Simulation summary

GGA-PBE run on InBi2N3 in P-3m1, no. 164 finished: density = 10.10 g/cm³, mean distance to the nearest neighbour = 2.489 Å, lattice constant a = 3.539 Å, lattice constant c = 17.43 Å, mean distance from the Bi site to its 6 nearest neighbours = 2.554 Å
PBE+D3(BJ) run on Sn2S3Se in P3m1, no. 156 finished: theoretical smallest direct gap = 1.045 eV
GGA-PBE run on Pt2CoRh in C2/m, no. 12 finished: net moment = 0.8 μB per atom
GGA-PBEsol run on SnSi3C4 in P-43m, no. 215, uniaxial strain ∥ [111]: -1% finished: lattice constant a = 4.512 Å, density = 4.538 g/cm³, mean distance to the nearest neighbour = 1.928 Å, shortest distance from Sn to its first shell of neighbours = 2.094 Å, longest distance from Sn to its first shell of neighbours = 2.101 Å, mean transverse strain = 0.138 %
SevenNet-l3i5 (machine-learned potential) run on Ru2ScNaO6 in I-42m, no. 121 finished: lowest optical phonon at the zone centre (negative if imaginary) = -227.2 cm⁻¹
GGA-PBEsol run on Ni2Co2SiGe in P3m1, no. 156, P = 2.5 GPa finished: density of states within about 0.2 eV of the Fermi level = 0.753 states/eV per atom, spin polarisation near the Fermi level = -5.14 %, largest spin moment on one atom = 0.073 μB
r²SCAN run on Cu4Na2S3 in C2/m, no. 12, (010)-plane biaxial strain: -2.4% finished: longest distance from Cu to its first shell of neighbours = 2.806 Å, strain normal to the (010) plane = 1.437 %
r2SCAN+SOC run on SnSi7C8 in P3m1, no. 156, (0001)-plane biaxial strain: +1.2% finished: hole mass (harmonic mean over directions) = 0.762 m_e
PET-OMAD-S (machine-learned potential) run on YScN2 in C2/m, no. 12 finished: shear modulus (Hill average) = 132.0 GPa, Young's modulus (Hill average) = 314.7 GPa
r²SCAN run on Heusler AlFe2Mn in Fm-3m, no. 225 (remark: not the ground state) finished: net moment = 1.5 μB per atom [expt.: saturation moment per atom = 0.295 μB (spontaneous magnetisation)]
PBEsol+D3(BJ) run on LiInO2 (lithium indium oxide) in I41/amd, no. 141 finished: volume = 11 Å³ per atom
WC run on Al2PdLi in Fm-3m, no. 225 (remark: without LO-TO splitting) finished: top optical phonon = 432 cm⁻¹